First-principles data

Task: estimate the GGA-PBEsol result for Ga2InP3 (space group #119) (on the lattice of InGa2As3).
Answer: calculated direct gap E_g,dir 0.400 eV

Q: What does r²SCAN+D3(BJ) give for delafossite CuInO2?
A: The calculated direct gap E_g,dir is 1.168 eV.

Q: What does WC give for N3Na (space group #166) (+3% uniaxial strain along [11-20]) (remark: doubtful: the cells may differ in a second way, such as a distortion that only some of them made, so their differences needn't come from the stated change)?
A: The calculated direct gap E_g,dir is 4.481 eV.

Q: What does LAK give for Br4K2Pt (space group #123) (+1% biaxial strain in the (001) plane)?
A: The calculated direct gap E_g,dir is 1.692 eV.

Task: estimate the GGA-PBE result for AlN (+1% biaxial strain in the (0001) plane).
Answer: calculated direct gap E_g,dir 3.854 eV
Measurements on unstrained AlN (wurtzite, P63mc) find a band gap of 6.2 eV (298 K).

Q: What does HSE06@PBE give for K2S (space group Fm-3m) (+1% uniaxial strain along [111])?
A: The calculated direct gap E_g,dir is 3.541 eV.

Q: What does GLLB-SC give for MgZn2O3 (space group I-4m2) (+3% uniaxial strain along [001])?
A: The calculated direct gap E_g,dir is 3.407 eV.
In the lab, MgZn2O3 (alloy, P63mc) shows a band gap of 3.99 eV (film, optical transmission).

Q: What does vdW-DF-cx give for cubic F2Sr (space group #225) (+1.5% biaxial strain in the (110) plane, other dimensions held)?
A: The calculated direct gap E_g,dir is 6.932 eV.

Q: What does B3LYP give for wurtzite ZnO (space group P63mc)?
A: The calculated direct gap E_g,dir is 2.894 eV.
In the lab, it shows a band gap of 3.2 eV (bulk).

Q: What does MS2 give for wurtzite CdS (space group #186)?
A: The calculated direct gap E_g,dir is 1.515 eV.
When it is measured, the band gap is 2.42 eV.

Task: estimate the GW (G₀W₀@PBE) result for rock-salt FNa.
Answer: calculated direct gap E_g,dir 10.56 eV
In experiments on it, the band gap is 11.0 eV.

Task: estimate the PBEsol+D3(BJ) result for N3Rb (space group #123) (+3% biaxial strain in the (100) plane).
Answer: calculated direct gap E_g,dir 3.713 eV